[DFT-r2SCAN] KBiCu2S3 in P-1: clamped-ion permittivity ε_∞ computed with the r2SCAN functional = 8.28
[DFT-r2SCAN] Ga2O3 in Pbcn: average volume per atom = 9.4 Å3/atom [experiment: Ga2O3 (C2/m): volume = 10.44 Å³/atom (273 K, diffraction)]
[r²SCAN+rVV10] rhombohedral gallium aluminum antimonide (GaAl4Sb5) in R3m, #160: shear modulus = 33 GPa, Young modulus = 82 GPa
[DFT-r2SCAN] Hf3Co2In3 in P-62m: mass density = 11.16 g/cm³, decomposition energy (negative if stable) = 10 meV atom⁻¹, cohesive energy = 4.81 eV per atom, N(E_F) = 0.47 per eV per atom